Calculated properties

Q: What does DFT-PBEsol give for neutral hydrogen at an interstitial site in ordered Si0.5Sn0.5 (Ama2) (48-atom supercell)?
A: The near-Fermi-level density of states (DOS, window half-width ≈ 0.4 eV) is 0.369 states/eV per atom.

Q: What does MACE-MPA-0 (machine-learned potential) give for Ga2CO (P3m1)?
A: The volume is 12.7 Å3/atom.

Task: estimate the SevenNet-l3i5 (machine-learned potential) result for ordered Mg0.75Zn0.25Cl2 (P1).
Answer: bulk modulus K 5 GPa

Task: estimate the DFT-r2SCAN result for P substituting for C (site 1 of 2) in Si3CGe2 (Cm) (1 in 6).
Answer: energy of substitution -1.27 eV

Task: estimate the EAM (force field) result for L12 Pd3Au (Pm-3m).
Answer: volume 15.3 Å3/atom

Q: What does r2SCAN+rVV10 give for the neutral tellurium self-interstitial in ordered Ge0.5Si0.5CrTe3 (R3) (30-atom supercell)?
A: The net μ_spin per cell is 18 μ_B and the largest atomic spin magnetic moment is 3.211 μ_B.

Task: estimate the DFT-PBE result for a phosphorus dopant on a carbon site (site 2 of 5) in Ta2Si3C5 (Cm) (1 of 15 replaced).
Answer: lattice parameter a 5.583 angstrom, b 3.224 angstrom, cell length c 13.92 angstrom, average of the 4 shortest interatomic distances from the doping site 2.315 angstrom and relative change in mean atomic volume 3.076 %

Q: What does PBE+rVV10L give for 2H-aluminum phosphide(11-20) surface (7.8 Å thick film)?
A: The valence band maximum below the vacuum level is 5.88 eV.

Q: What does LDA (VWN) give for Tl2O (thallium(I) oxide) (R-3m)?
A: The calculated minimum direct band gap is 0.407 eV.

Q: What does DFT-HSE06 give for ordered Hf0.5Ti0.5O2(100) surface (I-4m2) (7.8 Å thick film)?
A: The valence band maximum below the vacuum level is 7.90 eV.

Task: estimate the DFT (LDA) result for the (11-20) face of MnBi (manganese bismuth) (P6_3/mmc) (8.4 Å thick film).
Answer: near-Fermi-level density of states (DOS, window half-width ≈ 0.2 eV) 0.729 states/eV per atom, near-EF spin polarization -2.81 % and largest atomic spin magnetic moment 3.489 μ_B

Q: What does WC+SOC give for α-MoSi2 (I4/mmm)?
A: The calculated band gap Eg is 0.00 eV.

Q: What does MACE-MPA-0 (machine-learned potential) give for a neutral missing cadmium atom (next to 10 Cd and 2 Sn) in Cd5Sn (R32) (24-atom simulation cell, Sn-rich chemical potentials)?
A: The E_f is 0.22 eV.

Q: What does revTPSS give for ZrGeHf4O12 (I222) (remark: doubtful: it includes the strain energy of another functional's geometry)?
A: The energy of mixing ΔE_mix (reference states: GeHf2O6 and ZrHf2O6, both in space group C222) is 0.836 meV/atom.

Q: What does DFT-PBEsol give for MgCd2Te3 (Cm) (remark: doubtful: it relaxed to a cell whose proportions differ from the given one's by over 8%)?
A: The mh* (harmonic average over directions) is 0.235 m_e.

In experiments on GaAl3O6 (alloy, R-3c), the band gap is 7.88 eV (film, XPS energy-loss onset).
Task: estimate the PW91 result for a neutral Al vacancy (site 2 of 2) in GaAl3O6 (R-3) (40-atom cell).
Answer: calculated widest band gap in the vicinity of the Fermi level 3.947 eV and calculated occupied-unoccupied gap 0.022 eV